Computed values

| compound | symmetry | system | experiment | method | remark | result |
|---|---|---|---|---|---|---|
| HfPt3S3Se5 | Pm | - | - | r2SCAN+D3(BJ) | - | average spacing between neighboring layers 5.706 angstrom |
| TaW | Cmmm | (0 1 0) face, slab thickness = 6.9 Å | - | PBE | doubtful: it includes the strain energy of another functional's geometry | surface energy per unit area 2.85 J/m² |
| Mn3Ge | Pm-3m | (1 1 1) face, slab thickness = 6.2 Å | - | PBEsol | - | density of states N(E) averaged over approximately EF ± 0.2 eV 1.398 states/eV per atom; degree of spin polarisation around EF -3.02 %; maximum atom-resolved spin moment 2.009 μB |
| α-PbO | P4/nmm | - | bulk modulus 23.1 GPa (powder, high-pressure X-ray diffraction) | PBE+D3(BJ) | - | bulk modulus B0 29 GPa |
| Al4Se3S | P3m1 | - | - | HSE06 | - | calculated largest gap near EF 1.940 eV; calculated E_LUMO − E_HOMO 1.940 eV |
| InGaS3 | R3c | (11-20) face, slab thickness = 12.7 Å | - | PBEsol | - | electron affinity χ 5.20 eV |
| Na2Zn | I4/mcm | (1 0 1) face, slab thickness = 9.0 Å | - | PBE+D3(BJ) | doubtful: it includes the strain energy of another functional's geometry | surface energy per unit area 0.42 J/m² |
| Hf2TiC3 | I4/mmm | - | - | r²SCAN | - | cell parameter a 3.223 angstrom; lattice parameter c 13.62 angstrom |
| InNbO4 | P2/c | (001) surface, 5.1 Å film | - | PBEsol | - | electron affinity χ 4.37 eV |
| TaNbP2O10 | P4mm | - | - | HSE06@PBE | - | calculated band gap Eg 5.27 eV |
| hexagonal NiS | - | - | - | LDA | - | density of states N(E) averaged over approximately EF ± 0.2 eV 0.603 states/eV per atom; average vF 3.582 10⁵ m/s |
| PdPb2 | I4/mcm | (101) surface, 11.1 Å film | - | PBEsol | - | surface energy per unit area 0.63 J/m² |
| InGaAlSb3 | P3m1 | (11-20) face, slab thickness = 6.7 Å | - | PBE | - | mean nearest-neighbor separation 2.719 angstrom; geometric slab thickness excluding atomic radii 5.287 angstrom; shortest interatomic distance d_min 2.673 angstrom |
| Zr4Se4TeS3 | - | sheet | - | MACE-MPA-0 (machine-learned potential) | - | formation energy per atom -1.35 eV per atom |
| gray tin (Sn) | - | (1 1 0) face, 11.8 Å thick hydrogen-passivated film | - | LDA | - | slab thickness between the outermost non-H nuclei 9.036 angstrom; d_min (non-H atoms only) 2.779 angstrom |
| Sc3In2N5 | C2/m | neutral N interstitial, 30-atom cell | - | PBEsol | - | maximum host-atom displacement 0.632 angstrom |
| Sc2InAlO6 | R3 | neutral Al vacancy, 40-atom cell, from the pure elements | - | LDA | doubtful: it includes the strain energy of another functional's geometry | defect formation enthalpy ΔHf 13.06 eV |
| Al3PN2 | Cmc2_1 | (1 1 0) face, slab thickness = 5.0 Å | - | MACE-MPA-0 (machine-learned potential) | - | surface energy per unit area 1.17 J/m² |
| CdF2 | - | (111) film, about 10 Å thick | - | r²SCAN | - | electron affinity χ 4.58 eV |
| Ni2GeSi | P2_1 | (1 0 0) face, slab thickness = 9.3 Å | - | PBE | - | surface energy per unit area 0.56 J/m² |
| GeSi3 | Pmma | neutral germanium monovacancy (V_{Ge}), silicon-rich, 32 atoms/cell | - | PBEsol | - | defect formation enthalpy ΔHf 3.38 eV |
| tetragonal FeTe | P4/nmm | sheet, 3 layers | - | r2SCAN+rVV10 | - | net spin moment 1.23 μ_B/atom |
| beta-quartz GeO2 | - | - | - | PBE | doubtful | mean nearest-neighbor separation 1.750 angstrom; average distance from Ge to its 4 nearest neighbors 1.750 angstrom |
| YLuTa2O8 | P2 | titanium atom occupying a tantalum lattice site (Ti_{Ta}) (site 2 of 2), site fraction 1/4 | - | MACE-MPA-0 (machine-learned potential) | - | substitutional energy 1.53 eV |